{"compound": "orthorhombic HF", "space_group": "Cmc2_1", "method": "rev-vdW-DF2", "remark": "doubtful", "volume [Å³ per atom]": 8.9}
{"compound": "Zr4Ru2N", "space_group": "Fd-3m", "system": "at 16 GPa", "method": "LAK", "volume [Å³ per atom]": 16.2}
{"compound": "V2Te3", "space_group": "R-3", "system": "+2% biaxial strain in the (0001) plane", "method": "PET-OMat-S (machine-learned potential)", "volume [Å³ per atom]": 25.6}
{"compound": "monoclinic CsCuH2O2", "space_group": "C2", "method": "DFT (PBEsol)", "volume [Å³ per atom]": 17.8}
{"compound": "tetragonal CaMnBi2", "space_group": "P4/nmm", "method": "PW91", "volume [Å³ per atom]": 28.1, "measured": "volume 28.05 Å³/atom (diffraction)"}
{"compound": "WTiO4", "space_group": "Cmmm", "system": "+1.2% uniaxial strain along [100]", "method": "CHGNet 0.3.0 (machine-learned potential)", "remark": "doubtful: it relaxed to a cell whose proportions differ from the given one's by over 8%", "volume [Å³ per atom]": 11.6}
{"compound": "rhombohedral ordered HgTe0.5S0.5", "space_group": "R-3m", "method": "DFT (PBE)", "volume [Å³ per atom]": 25.3}
{"compound": "trigonal ordered W0.25Mo0.75SSe", "space_group": "P3m1", "system": "-2% (0001) biaxial strain", "method": "GFN1-xTB (tight binding)", "remark": "doubtful: it relaxed to a cell whose proportions differ from the given one's by over 8%", "volume [Å³ per atom]": 17.9}
{"compound": "CsCu2Cl3", "space_group": "Cmcm", "method": "DFT (PBEsol)", "volume [Å³ per atom]": 25.5, "measured": "volume 26.32 Å³/atom (diffraction)"}
{"compound": "cubic SrCaHfPbO6", "space_group": "F-43m", "method": "r2SCAN meta-GGA", "volume [Å³ per atom]": 14.3}
{"compound": "monoclinic Sn4Ge3Si5", "space_group": "Cm", "system": "+3% (100) biaxial strain", "method": "MS2", "volume [Å³ per atom]": 27.6}
{"compound": "trigonal PbCd2SSe2", "space_group": "P-3m1", "method": "r2SCAN meta-GGA", "volume [Å³ per atom]": 24.0}
{"compound": "monoclinic PbZn2N2", "space_group": "P2/m", "method": "PET-OMat-S (machine-learned potential)", "volume [Å³ per atom]": 15.5}
{"compound": "fcc Co", "system": "collinear AFM, moments changing sign from one (001) plane to the next", "method": "DFT (PBEsol)", "volume [Å³ per atom]": 9.8, "measured": "Co (Fm-3m): volume 11.13 Å³/atom (291 K, diffraction)"}
{"compound": "β-tridymite SiO2", "space_group": "P6_3/mmc", "system": "-2.4% [11-20] uniaxial strain", "method": "PET-OMAD-S (machine-learned potential)", "volume [Å³ per atom]": 17.0, "measured": "unstrained SiO2 (P63/mmc): volume 15.23 Å³/atom (diffraction)"}
{"compound": "orthorhombic ordered W0.75Mo0.25Se2", "space_group": "Pmm2", "system": "+1.5% [010] uniaxial strain", "method": "PBE+D3(BJ)", "volume [Å³ per atom]": 20.1}
{"compound": "orthorhombic ordered Ta0.5Nb0.5N", "space_group": "Pmma", "method": "DFT (PBEsol)", "volume [Å³ per atom]": 10.4}
{"compound": "cubic Sr2TiMoO6", "space_group": "Fm-3m", "method": "r2SCAN meta-GGA", "volume [Å³ per atom]": 12.2}
{"compound": "monoclinic HfTi2N3", "space_group": "C2/m", "system": "-3% (001) biaxial strain", "method": "DFT (PBE)", "volume [Å³ per atom]": 9.9}
{"compound": "NbW3", "space_group": "Cmmm", "method": "r2SCAN meta-GGA", "volume [Å³ per atom]": 16.4}
{"compound": "tetragonal Y2SiWO8", "space_group": "I-4", "system": "+0.5% [001] uniaxial strain", "method": "DFT (PBEsol)", "volume [Å³ per atom]": 11.5}
{"compound": "tetragonal ordered PbTi0.5Zr0.5O3", "space_group": "I4mm", "method": "MACE-MPA-0 (machine-learned potential)", "volume [Å³ per atom]": 14.2}
{"compound": "Al4MgZnO8", "space_group": "F-43m", "system": "-1% biaxial strain in the (111) plane", "method": "rigid-ion Morse (force field)", "volume [Å³ per atom]": 9.2}
{"compound": "O3-NaCoO2", "space_group": "R-3m", "method": "DFT-LDA", "volume [Å³ per atom]": 8.9}